Computed values

According to HSE06, Ba2Zn2(PO4)2(SeO3) (P21/c) has a calculated direct gap Eg^dir of 6.35 eV.

Measurements on DyNiGe2 (Immm) find a volume of 18.22 Å³/atom (293 K, diffraction). At the r²SCAN level, DyNiGe2 (Cmcm) shows an average volume per atom of 17.4 Å³/atom.

According to r2SCAN+rVV10, CaIr2P2 (P3221) has a net magnetization of 0.00 μB per atom.

According to r2SCAN+rVV10, BeIn2Se4 (I-4) has a calculated band-gap energy of 1.72 eV.

According to r²SCAN, Fe4Zn (I4/m) has an E_form of 0.02 eV per atom.

Experimentally, Ru2Ge3 (P-4c2) has a band gap of 0.34 eV (high-temperature, thermal gap). At the r2SCANh level, Ru2Ge3 (P-4c2) shows a calculated band-gap energy of 0.85 eV.

At the rev-vdW-DF2 level, Y8C3N (R-3m) shows a density of 4.79 g/cm3.

Experiment gives Nb2C (phase not stated) a formation enthalpy of -45.4 kcal/mol (298 K). According to r²SCAN, Nb2C (P-3m1) has an E_form of -0.58 eV per atom.

According to the study of a defect (r2SCAN, against HSE06's band edges), P at the Bi position (PBi) in Bi2O2S (Pnnm) has a defect formation energy (DFE) with EF at the center of the band gap, under defect-favoring growth conditions of 1.55 eV.

At the r²SCAN level, NpSn3 (Pm-3m) shows an E_form of -0.34 eV per atom.

According to r2SCAN+rVV10, CaLa2Bi2 (P4/mbm) has an incompressibility of 50 GPa.

At the r²SCAN level, SrAg4Al6 (P-6m2) shows an incompressibility of 82 GPa.

At the HSE06 level, K16Si7CSe8S16 (Cm) shows a calculated band-gap energy (incl. SOC) of 2.98 eV.

At the r2SCAN (on a learned potential's structures, which DFT didn't relax again where its forces were small, with any size correction from that potential's own relaxations) level, TiSn2O6 (P42/mnm) shows a copper interstitial migration energy along the most favorable pathway of 0.622 eV.

According to r2SCAN+rVV10, ScIr2Sn2 (Pmmn) has an incompressibility of 158 GPa.

According to r²SCAN, pyrochlore Hg2Nb2O7 has a density of 8.06 g/cm3, an energy relative to competing phases of -11 meV atom⁻¹ and an energy of cohesion of 5.06 eV per atom.